Calculated properties

Formula & Symmetry & Functional & Result & observed \\
\hline
Pb$_{3}$SnTi$_{2}$O$_{9}$ & Cmmm, no. 65 & GGA-PBE & calculated smallest direct gap 2.394 eV & - \\
rock-salt ZrN & Fm-3m & r²SCAN & V/N 12.1 Å^3/atom & volume = 11.99 Å³/atom (diffraction) \\